FeCo₂, film, in (0001) orientation,, about 12 Å thick ({111} on the underlying cubic axes), with Pt for the outermost Co | DFT (LDA) | electron work function 5.5 eV
1T-titanium ditelluride [P3̄m1, no. 164], 2D sheet, 4 layers | PBE+D2 | electron work function 4.8 eV [experiment: TiTe2 (1T-CdI2 type, P-3m1): work function 5.5 eV ((001) face, very-low-energy electron diffraction)]
manganese monoxide, film, in (110) orientation,, about 9 Å thick, with Co for the outermost Mn | DFT-PBEsol | electron work function 4.1 eV
WTiO₄ [Imm2, no. 44], (100) surface, 6.0 Å film | DFT-PBE (remark: doubtful) | electron work function 3.8 eV
LiCrSSe [R3m, no. 160], (112̄0) surface, 5.4 Å film | AM05 | electron work function 4.5 eV
AlCu [R-3m], (11-20) surface, 8.2 Å film | DFT-PBEsol | electron work function 4.5 eV
CaHfSi₂ [Amm2, no. 38], (010) surface, 4.0 Å film | DFT (LDA) | electron work function 3.8 eV
Fe2P-type Pt₂Ge [P6̄2m, no. 189], (101̄0) surface, 17.6 Å film | DFT-PBE | electron work function 5.0 eV
L11 PtPd [R3̄m, no. 166], (112̄0) surface, 8.4 Å film | DFT-PBE | electron work function 5.1 eV
FeNiB2 [Pmc21], (010) surface, 11.7 Å film | DFT-PBE (remark: doubtful) | electron work function 5.1 eV
Ta2BP, (11-20) film, about 8 Å thick (on the ordered crystal's own axes), with Al for the outermost B | WC | electron work function 4.7 eV
LaPt₂GeSi [P4/nmm, no. 129], (100) surface, 6.5 Å film | DFT-PBE | electron work function 4.0 eV
niobium diselenide [P6₃/mmc, no. 194], 2D sheet, 1 layer | r²SCAN+rVV10 | electron work function 5.7 eV [experiment: NbSe2 (P63/mmc): work function 5.9 eV]
TiNbO₄ [Cmmm, no. 65], (010) surface, 3.4 Å film | DFT (r2SCAN) | electron work function 5.3 eV
Ti₂WSi₆ [C222, no. 21], (001) surface, 6.5 Å film | DFT-PBEsol | electron work function 3.8 eV
TaWS₄, substitutional Cl impurity at the S site (ClS) (next to 1 Ta and 2 W) in a sheet, 12.5% Cl | DFT (r2SCAN) (remark: doubtful) | electron work function 5.8 eV